First-principles data

1T-platinum disulfide (space group P-3m1)
functional: rVV10
a: 3.629 Å
lattice constant c: 5.013 Å
observed: a = 3.537 Å (CdI2 type)

Mg3Sb2 (space group P-3m1)
functional: r2SCAN+rVV10
a: 4.554 Å
lattice constant c: 7.216 Å
observed: a = 4.57, c = 7.22 Å

Nb<sub>3</sub>Se<sub>5</sub>Cl<sub>7</sub> (space group P2<sub>1</sub>/m)
functional: LDA
volume: 23.2 Å³ per atom
observed: volume 24.81 Å³/atom (diffraction)

PdSn2 (space group I41/acd)
functional: vdW-DF2
a: 6.860 Å
lattice constant c: 25.981 Å
observed: a = 6.49, c = 24.39 Å (low-temperature, tI48)

spinel ZnFe2O4 (space group Fd-3m)
functional: r2SCAN+D4
a: 8.468 Å
observed: a = 8.45 Å (spinel, ceramic, 295 K, X-ray diffraction)

boron carbide (space group Cm)
functional: B3LYP
calculated VBM–CBM gap: 4.40 eV
observed: B4C (rhombohedral, R-3m): band gap 2.1 eV (298 K, listed as direct)

Li<sub>2</sub>PbGeS<sub>4</sub> (space group I-42m), r²SCAN-relaxed geometry
functional: DD-r2SCANH with spin-orbit coupling
calculated VBM–CBM gap: 2.48 eV
observed: band gap 2.41 eV (tetragonal)

cubic cesium silver antimony chloride
functional: HSEsol
volume: 29.7 Å³ per atom
observed: volume 30.32 Å³/atom (213 K, diffraction)